Calculated properties

C1 Cd2 N2 S1 in P-4m2
functional: HSE
atomic volume: 20.1 Å^3/atom

CsGeI3 in R3m
functional: r2SCAN+rVV10
atomic volume: 42.2 Å^3/atom
experiment: volume 42.79 Å³/atom (293 K, diffraction)

Mg3 N7 Zr4 in I4/mmm
functional: GGA-PBEsol
atomic volume: 11.3 Å^3/atom

Ag2 Li2 Pt1 in R-3m
functional: rev-vdW-DF2
atomic volume: 15.3 Å^3/atom

Ba4 Fe1 O12 Sr1 W2 in P2/m
functional: r2SCAN+U
atomic volume: 14.7 Å^3/atom

Cd1 Ga4 N4 O1 in P3m1, no spin
functional: r²SCAN
atomic volume: 11.9 Å^3/atom

Ni1 Zn2 in Cmmm
functional: r²SCAN
atomic volume: 12.3 Å^3/atom

Ca1 Ni2 O5 in Pmmn
functional: r2SCAN+U
atomic volume: 12.8 Å^3/atom

Sb2 Te3 Zn4 in P-4
functional: r2SCAN+rVV10
atomic volume: 29.6 Å^3/atom

Pd1 Sb1 Zr1 in Pnma
functional: r²SCAN
atomic volume: 19.7 Å^3/atom
experiment: volume 19.17 Å³/atom (diffraction)

As1 Pa1 Se1 in P4/nmm
functional: GGA-PBEsol
atomic volume: 21.4 Å^3/atom

Al3 Ga1 O11 Pb1 Pt2 in P63mc
functional: r²SCAN
atomic volume: 10.5 Å^3/atom